Calculations on As3NaZn4 (R-3m) (-0.8% uniaxial strain parallel to [11-20]) with hybrid DFT (HSE06) yield a calculated band gap of 0.73 eV.
With PBEsol+D3(BJ), we obtain for LiGaSe2 (P-4m2) a lowest optical phonon at the zone centre (negative if imaginary) of 67.26 cm⁻¹.
Calculations on AlGaPSb (Pmc21) with DFT (PBEsol) yield a volume of 24.3 Å³/atom.
With DFT (PBEsol), we obtain for a 2D slab of MoS2Se2Ta a lattice constant a of 3.295 Å, a lattice constant b of 5.717 Å, a mean distance to the nearest neighbour of 2.456 Å and a height between the outermost atoms of 3.222 Å.
With LDA+U, we obtain for MgO3V (Cmcm) (-2% equibiaxial strain in (010)) a magnetic moment of 0.20 μB/atom.
Calculations on Ba2BiO6Ta (Pmm2) (-2% uniaxial strain parallel to [010]) with rSCAN (remark: doubtful) yield an electron effective mass of 1.13 m_e.
With DFT-LDA, we obtain for zinc-blende boron nitride a volume of 5.7 Å³/atom. Experiment gives it a volume of 5.91 Å³/atom (diffraction).
With DFT (PBEsol), we obtain for CrFe4Pt18V (I4/mmm) (-2.4% equibiaxial strain in (001)) (remark: not the ground state) a strain normal to the (001) plane of 2.680 %.
Calculations on Al2GaN4Y (Cmmm) with DFT (r2SCAN) yield a formation energy of -1.03 eV/atom.
Calculations on Al2CoPt2 (I4/mmm) with optB86b-vdW yield a calculated band gap of 0.00 eV.
Calculations on Ag4NiPtSe4 (Cm) with DFT (PBEsol) yield a density of 8.715 g/cm³, a mean distance to the nearest neighbour of 2.493 Å, a lattice constant a of 9.504 Å, a lattice constant b of 3.514 Å, a lattice constant c of 11.42 Å and a β of the conventional cell of 90.64 °.
Calculations on Nb3W5 (Im-3m) with HSE03+SOC yield a volume of 16.4 Å³/atom.
With PBEsol+DMFT, we obtain for F6NaRh (R-3) a largest lasting moment of a d shell in the paramagnet of 1.678 μB and a largest instantaneous moment of a d shell of 2.038 μB.
With vdW-DF-cx, we obtain for AgCNO (R3m) (remark: doubtful: it relaxed to a cell whose proportions differ from the given one's by over 8%) an electron effective mass of 0.63 m_e.
With DFT (r2SCAN), we obtain for Ge2O6SnZr (Pm) an electron effective mass of 0.66 m_e.
Calculations on As2CK2 (C2/m) with optB88-vdW (remark: without LO-TO splitting) yield a highest zone-center phonon of 1056 cm-1.
Calculations on Au2Pb5 (R-3m) (at 1 gigapascals) with r2SCAN+SOC yield a density of states within about 0.2 eV of the Fermi level of 0.482 states/eV per atom.
With PET-MAD-S 1.6+D3(BJ) (machine-learned potential), we obtain for GeS2Se2Sn (Cm) a bulk modulus of 39 GPa.
Calculations on AlIrO4 (I41md) (at 10 gigapascals) with r2SCAN+rVV10 yield a reflectance at 589 nm of 25.18 %, a refractive index at 589 nm of 2.267, an extinction coefficient at 589 nm of 1.203, a refractive index at 193 nm of 2.257 and an extinction coefficient at 193 nm of 0.877.
Calculations on FIrS (P3m1) with rev-vdW-DF2 yield a formation energy of -0.88 eV/atom.
With DFT (PBEsol), we obtain for lanthanum fluoride selenide (P63/mmc) (+1% equibiaxial strain in (0001)) a lattice constant a of 4.218 Å, a lattice constant c of 8.057 Å, a density of 6.338 g/cm³, a mean distance to the nearest neighbour of 2.677 Å, a shortest distance from La to its first shell of neighbours of 2.435 Å and a longest distance from La to its first shell of neighbours of 2.435 Å. Experimentally, unstrained LaSeF (P63/mmc) has a = 4.217, c = 8.188 Å.
Calculations on CdSSeZn (P63mc) (fixed MgZnSSe cell) with Hartree-Fock yield an onset of strong absorption (10 per μm) of 9.077 eV, a reflectance at 589 nm of 8.796 %, a refractive index at 589 nm of 1.843, an extinction coefficient at 589 nm of 0.000, a refractive index at 193 nm of 2.009 and an extinction coefficient at 193 nm of 0.000.
Calculations on AsB4NP2 (Pmm2) with SevenNet-l3i5+D3(BJ) (machine-learned potential) yield a formation energy of 0.19 eV/atom.
Calculations on Br4Rb2S (I4/mmm) (under +4.5% shear between [100] and [001]) with evGW@r2SCAN yield a calculated band gap of 5.12 eV.